hafnium pentatelluride (HfTe₅) [Cmcm, #63], (010) slab by r2SCAN+rVV10 → work function φ 4.5 eV
Li2CuO2 [Immm], double counting: following, bands: pbesol, kelvin: 600 by PBEsol+DMFT at 600 K → proportion of states on the magnetic ions at the poorer edge of the DMFT band gap, defined as 0 if the gap is absent or set by a broad band 34 %
Co₆MoTa [P6̄m2, #187] by r2SCAN → calculated bandgap 0.0 eV
Th₂Si₃ [Imm2, #44] by r2SCAN → elastic shear modulus 46 GPa, elastic modulus (E) 119 GPa
α-Zn₂BaAs₂ by r2SCAN+rVV10 → net spin moment 0.0 μB/atom
C₂₀H₁₉O₄NS [P1, #1] by r2SCAN+D4 → formation energy -0.2 eV/atom
CuTi₂Si₄ [Cmcm, #63], (171) slab by r2SCAN → surface formation energy 1.8 J/m2
V3AlC2 [P63/mmc] by r2SCAN → elastic shear modulus 163 GPa, elastic modulus (E) 389 GPa
InMoZr₂ [Fm3̄m, #225], (111) slab by r2SCAN → work function φ 3.9 eV
CaB₂C₆ [Fmm2, #42] by r2SCAN → incompressibility 138 GPa
Zr₂NaTe₄ [P2/m, #10] by r2SCAN → volume per atom 32 Å³/atom
γ-triphosphorus pentanitride by r2SCAN → mass density 3.61 g/cc, atomisation energy per atom 4.60 eV/atom [expt.: density = 3.65 g/cm³ (γ)]
SmHO [P4/nmm] by r2SCAN (remark: 4f moments left out) → net spin moment 0.0 μB/atom
ZnK₂Te₂ [Ibam, #72] by HSE06 → calculated bandgap 2.9 eV [expt.: band gap = 3.0 eV (powder, optical)]
RaBrCl [Pnma, #62] by r2SCAN+rVV10 → net spin moment 0.0 μB/atom
ZnNi₆La₁₂ [Im3̄, #204], (110) slab, different cut, spin-unpolarized by r2SCAN (remark: perhaps lowered by a distortion) → surface formation energy 0.8 J/m2